Crystal & Space group & System & Functional & Remark & Result & measured \\
\hline
MgCu4Sn-type MgPrNi$_{4}$ & - & Ni$_{Mg}^{×}$ center, 24-atom supercell, elemental reference states & r2SCAN & doubtful & E$_{form}$ 0.6 eV & - \\
MgCu$_{2}$SiSTe$_{3}$ & Cm & - & r2SCAN & - & unit-cell edge length a 8.414 Å; unit cell dimension b 8.423 Å; length of lattice vector c 7.003 Å & - \\
Ba4SnTe3S12 & Pm & - & PET-OMat-S (machine-learned potential) & - & average volume per atom 29 Å³/atom & - \\
Rh$_{8}$Al & I4/mmm & V$_{Rh}^{×}$ center (next to 1 Al and 11 Rh), Rh-rich limit, 27-atom supercell & PBEsol & - & E$_{form}$ 2.1 eV & - \\
Ti$_{3}$Te$_{2}$ & I4/mmm & two-dimensional structure, 1-layer slab & mBEEF & - & DOS near E$_{F}$ (about ±0.2 eV) 0.727 states/eV per atom & - \\
Y$_{4}$AgZn & P4/mmm & - & rev-vdW-DF2 & - & DOS near E$_{F}$ (about ±0.2 eV) 1.396 states/eV per atom & - \\
BaCoGa6 & P4/mmm & - & HISS & - & DOS near E$_{F}$ (about ±0.4 eV) 0.311 states/eV per atom; Hill-averaged shear modulus G$_{H}$ 42.89 GPa; isotropic Young's modulus in the Voigt–Reuss–Hill (VRH) scheme 108.4 GPa; elastic modulus C$_{11}$ 139.0 GPa; elastic modulus C$_{12}$ 35.53 GPa; elastic modulus C$_{13}$ 50.69 GPa & - \\
Sc4FeGa & - & (010) film, about 12 Å thick (on the ordered crystal's own axes), with Ti for the outermost Sc & MS-PBEl & - & DOS near E$_{F}$ (about ±0.2 eV) 0.966 states/eV per atom & - \\
Ag$_{3}$Sn$_{4}$ & C2/m & - & SevenNet-l3i5 (machine-learned potential) & - & Hill-averaged shear modulus G$_{H}$ 5.42 GPa; isotropic Young's modulus in the Voigt–Reuss–Hill (VRH) scheme 15.74 GPa; VRH Poisson's ratio 0.452; isotropic aggregate V$_{P}$ 2.815 km s⁻¹; isotropic aggregate V$_{S}$ 0.832 km s⁻¹; θ$_{D}$ from elastic constants 97.61 K & - \\
BaGaSbF & P4/nmm & N$_{i}^{×}$ center, periodic cell with 32 atoms & rev-vdW-DF2 & doubtful & DOS near E$_{F}$ (about ±0.4 eV) 0.167 states/eV per atom & - \\
ScCuSnS$_{3}$ & Cmc2$_{1}$ & - & WC & - & calculated lowest direct band-gap energy E$_{dir}$ 1.279 eV & - \\
Cr6AlP & Pm-3 & Cu substituting for Cr, 1 in 24 & LDA & doubtful: it includes the strain energy of another functional's geometry & substitution energy 1.7 eV & - \\
Sb$_{2}$AsS$_{2}$ & C2/m & two-dimensional structure, 2 monolayers & r2SCAN+D3(BJ) & - & E$_{vac}$ − E$_{VBM}$ 4.6 eV & - \\
TiNb3C3 & R3m & - & MACE-MPA-0 (machine-learned potential) & - & min. optical phonon freq. at Γ (imag. as negative) 92.23 cm^-1 & - \\
InAlAs2 & P3m1 & (11-20) surface, 12.4 Å film & LDA & doubtful: it includes the strain energy of another functional's geometry & specific surface energy 0.6 J/m2 & - \\
TiRhCo$_{2}$ & P4/mmm & Au$_{Rh}$ center, 1 of 8 replaced & MACE-MPA-0 (machine-learned potential) & - & substitution energy 0.6 eV & - \\
La$_{2}$PdAgGe$_{2}$ & P-6m2 & N$_{i}^{×}$ center, 24-atom supercell, elemental reference states & PET-MAD-S 1.6 (machine-learned potential) & - & E$_{form}$ -0.6 eV & - \\
Pd$_{5}$Ni & C2/m & - & r2SCAN & - & average volume per atom 14 Å³/atom & - \\
TaNb$_{2}$W$_{3}$ & P4/mmm & (110) face, slab thickness = 4.5 Å & r2SCAN+SOC & - & specific surface energy 3.0 J/m2 & - \\
RbFeS$_{2}$ & Immm & - & LDA & - & maximum spin magnetic moment on a single atom 3.034 μ_B & RbFeS2 (C2/c): ordered moment = 1.8 μB (powder, for Fe, neutron diffraction) \\
NiAs-type IrSb & - & (11-20) face, slab thickness = 6.0 Å & r2SCAN+SOC & - & DOS near E$_{F}$ (about ±0.2 eV) 0.771 states/eV per atom & - \\
LaCu$_{7}$O$_{12}$ & Im-3 & V$_{Cu}^{×}$ center (6-fold site), 40-atom supercell, elemental reference states & r2SCAN+D3(BJ) & - & E$_{form}$ 4.1 eV & - \\
In$_{4}$SbSe$_{3}$ & I4/mmm & (100) face, slab thickness = 8.8 Å & PBEsol & - & DOS near E$_{F}$ (about ±0.2 eV) 0.343 states/eV per atom & - \\
LaSc2Al3 & - & (110) film, about 12 Å thick (on the ordered crystal's own axes), with In for the outermost Al & PBEsol & - & avg. NN distance r$_{NN}$ 2.942 Å; vertical distance between the top and bottom atoms 10.41 Å; first-neighbor distance from a substitutional site to the film's host atoms 2.918 Å & - \\